monoclinic TaPt5 in No. 10 by r2SCAN => mean atomic volume 16 Å³/atom
vacancy-ordered double perovskite Rb2SnCl6 in No. 225 by HISS => calculated E_gap 4.5 eV [experiment: optical gap 4.42 eV (powder, diffuse reflectance)]
cubic CoZn in No. 221 by optPBE-vdW => bulk modulus B 152 GPa
monoclinic TaWMo2C4 in No. 10 by PBEsol => calculated E_gap 0.0 eV